HSEsol gives monoclinic Ca5Zn2O7 (No. 12) a calculated smallest valence-to-conduction band gap at the same k-point of 4.869 eV.

PET-MAD-S 1.6 (machine-learned potential) predicts that hexagonal ScZn2S3F (No. 187) has a formation enthalpy of -1.66 eV/atom.

In experiments on HgS (cinnabar, P3121), the longitudinal speed of sound is 2.4 km/s and the transverse speed of sound is 1.27 km/s. In experiments on HgS (phase not stated), the Debye temperature is 152 K (calorimetric, extrapolated to 0 K). GGA-PBE gives wurtzite HgS (remark: doubtful) an elastic stiffness coefficient c44 of 12.70 GPa, a Poisson's ratio (Voigt–Reuss–Hill average) of 0.366, a longitudinal sound velocity v_l (polycrystalline) of 3.134 km s⁻¹, a transverse wave speed c_T in a polycrystalline solid of 1.441 km s⁻¹ and a Debye temperature from elastic constants of 161.0 K.

revTPSS predicts that cubic MgCu4Sn (No. 216) (at a pressure of 16 GPa) (remark: doubtful) has a N(E) within ~0.2 eV of E_F of 0.140 states/eV per atom.

GGA-PBE predicts that monoclinic BiPO5 (No. 9) (remark: doubtful) has a harmonic average of the effective mass of holes over crystal directions of 2.318 m_0.

GGA-PBEsol predicts that AlB2-type NbB2 has a bulk modulus B_0 of 303 GPa.

MACE-MPA-0 (machine-learned potential) predicts that monoclinic Sc2Ga2SiO8 (No. 12) has a lowest zone-center optical phonon frequency (negative if imaginary) of -59.41 1/cm.

GGA-PBE predicts that monoclinic Cs5RbI6 (No. 10) has a calculated VBM–CBM gap of 3.62 eV.

When BaTiO3 (Amm2) is measured, the volume is 12.87 Å³/atom (diffraction). GGA-PBEsol predicts that orthorhombic BaTiO3 (No. 38) has a volume of 12.8 Å3/atom.

r²SCAN gives a nanosheet of InS an ionization potential (IP) of 6.63 eV.

Measurements on AlAs (F-43m) find a static permittivity of 10.06 (300 K). PBE+D3(BJ) predicts that AlAs has a static ε_r of 11.3.

LAK predicts that orthorhombic PdNi2 (No. 71) has a magnetic moment per atom of 0.67 μB/atom.

SevenNet-l3i5 (machine-learned potential) predicts that CdZnO2 (P-4m2) has a formation enthalpy of -1.20 eV/atom.

GGA-PBE predicts that orthorhombic VTiSi2 (No. 65) has a formation enthalpy of -0.41 eV/atom.

PET-OMat-S (machine-learned potential) gives tetragonal Nb2WMo2 (No. 139) ([100] axis strained uniaxially by -3%) a volume of 16.6 Å3/atom.

MACE-MPA-0 (machine-learned potential) predicts that trigonal Tl4TiSnF12 (No. 164) has a volume of 17.9 Å3/atom.

GGA-PBEsol gives monoclinic LaTaCl8 (No. 3) a calculated VBM–CBM gap of 1.97 eV.

In the lab, GaAs (F-43m) at ambient pressure shows a volume of 22.59 Å³/atom (diffraction). DFT-LDA gives GaAs (I4mm) (at 1.5 GPa) a volume of 19.3 Å3/atom.

rev-vdW-DF2 predicts that SnCdO2 (P4/nmm) has a volume of 16.4 Å3/atom.

GW (G0W0@PBE) gives tetragonal BaSrHf2O6 (No. 123) a calculated smallest valence-to-conduction band gap at the same k-point of 5.349 eV.

GGA-PBEsol gives CuAu-ordered InAlAs2 (No. 115) a Voigt–Reuss–Hill shear modulus of 32.23 GPa, a Young's modulus E in the Hill approximation of 82.76 GPa, an elastic stiffness coefficient c11 of 114.4 GPa, an elastic stiffness coefficient c12 of 28.81 GPa and an elastic stiffness coefficient c13 of 49.33 GPa.

r²SCAN gives cubic SnSi3C4 (No. 215) ([111] axis strained uniaxially by +0.8%) a static ε_r of 11.0.

LAK gives monoclinic HfRu2TiO8 (No. 6) (at a pressure of 8 GPa) a calculated VBM–CBM gap of 0.00 eV.

GGA-PBE predicts that VNb2GeSi5 (I4mm) has a unit-cell parameter a of 3.260 Å, a c lattice constant of 24.55 Å, a mass density of 5.726 g/cm³, a mean NN distance of 2.641 Å, a shortest Si–neighbor distance in the first coordination shell of 2.589 Å and a largest Si–ligand distance in the first coordination shell of 2.821 Å.

PET-OMat-S (machine-learned potential) gives HfCr4C5 (R-3m) a lowest zone-center optical phonon frequency (negative if imaginary) of 46.18 1/cm.

optB88-vdW predicts that YCrGe3 (P63/mmc) (spins alternating (0001) planes) has a magnetic moment per atom of 0.00 μB/atom.

GGA-PBEsol gives hexagonal MoRe6Co (No. 187) (+3% (11-20) biaxial strain) an energy difference ΔE with respect to the unstrained lattice of 44.64 meV per atom and a mean biaxial stress (tension positive) of 16.14 GPa.

GGA-PBE gives tetragonal Ba3SrZr2Pb2O12 (No. 107) an electron effective mass m* of 0.22 m_0.

Stillinger-Weber (force field) gives a sheet of W2Se3S (+1.2% biaxial strain in its plane) an energy difference ΔE with respect to the unstrained lattice of 4.102 meV per atom and a mean normal membrane stress (tension positive) of 1.752 N/m.

PET-OMAD-S (machine-learned potential) gives monoclinic Ga5AlP6 (No. 8) a formation enthalpy of -0.42 eV/atom.

SevenNet-l3i5 (machine-learned potential) gives RuCo3Si4 (R3) a formation enthalpy of -0.59 eV/atom.

GGA-PBEsol predicts that hexagonal RuTiCN (No. 186) (at a pressure of 6 GPa) has a N(E) within ~0.2 eV of E_F of 0.442 states/eV per atom.